FeN (P63/mmc): theory against experiment

Lattice constant c: calculated: GGA-PBE 4.995 Å | measured: 5.015 Å (NiAs type, idealized composition, at 0.1 MPa after high-pressure synthesis, synchrotron X-ray diffraction)
Lattice constant a: calculated: GGA-PBE 2.734 Å | measured: 2.8 Å (NiAs type, idealized composition, at 0.1 MPa after high-pressure synthesis, synchrotron X-ray diffraction)
Volume: calculated: GGA-PBE 8.083 Å³/atom; PET-OMat-S (machine-learned potential) 8.029 Å³/atom | measured: 7.29 Å³/atom (diffraction)